Calculated properties

Crystal  Space group  System  Method  Result  experimental value
ordered Cd0.5Zn0.5Se0.5Te0.5  Cm, no. 8  neutral Cd antisite on the Te site (Cd_{Te}) (site 2 of 3), 24-atom cell, chemical potentials of the pure elements  r2SCAN+rVV10  formation energy E_f 3.01 eV  -
boron nitride  P-6m2, no. 187  isolated sheet, 1L nanosheet  PBE0@PBE  calculated lowest direct bandgap 6.824 eV  BN (hexagonal (layered), P63/mmc): smallest direct gap = 6.42 eV (film, 300 K, photocurrent excitation spectroscopy)